Calculated properties

Crystal	Symmetry	System	Theory	Remark	Result	experiment
RhNiSb₆	#12	(100) surface plane, nonmagnetic calculation	PBEsol	-	surface energy per unit area 0.73 J m⁻²	-
IrOs₂	#63	(010) surface plane	PET-MAD, on structures that it relaxed and DFT didn't	on (010), next to Ir	dissociative adsorption energy of H₂ with fragments on neighboring sites, relaxed and evaluated with a machine-learned potential -0.76 eV	-
VTiN	#129	-	r²SCAN	-	line resistivity at 8 nm linewidth and 300 K (square cross-section, r2SCAN) 24.3 μΩ-cm	-
Hf₇Zn₁₆YO₃₂	#12	-	r2SCANh	-	enthalpy of formation -2.47 eV/atom	-
Sc₃GeN₂	#194	(202̄1) surface plane	r²SCAN	-	surface energy per unit area 1.53 J m⁻²	-
scheelite-type BaMoO4	I41/a	-	fully quasi-harmonic phonons in HSE06 (with r2SCAN's k-mesh correction)	-	mean linear thermal expansivity at T = 300 K from fully quasi-harmonic HSE06 phonons 15.4 ppm/K	linear thermal expansion coefficient 8.53 10⁻⁶/K (powder, 298 to 1273 K, high-temperature X-ray diffraction)
Cu4Al3Sb(SO4)8	C2/m	-	DD-r2SCANH with spin-orbit coupling	-	calculated E_gap 6.03 eV	-
Al₂SbAs	#115	interstitial Zn atom	the study of a defect in DD-RSH-CAM (on r2SCAN+rVV10's structures)	-	DD-RSH-CAM donor transition level below the conduction band minimum 0.34 eV; min(E_T − E_V, E_C − E_T) for the deepest defect level in DD-RSH-CAM 0.61 eV	-
rhombohedral TiBaO₃	#160	-	r²SCAN	-	volumetric mass density 5.94 g/cm³; energy above the convex hull of competing phases -41 meV atom⁻¹; cohesive energy 6.46 eV/atom	TiBaO3 (P4mm): density 6.02 g/cm³ (300 K)
IrNbTe₅	#63	-	r2SCAN+rVV10	-	enthalpy of formation -0.35 eV/atom	-
SnAgSe₂	#166	-	r2SCAN+rVV10	-	enthalpy of formation -0.36 eV/atom	SnAgSe2 (Fm-3m): formation enthalpy -124.9 kJ/mol (298 K)
InNi₂Sc₂	#127	-	r²SCAN	-	net spin moment 0.00 μ_B/atom	-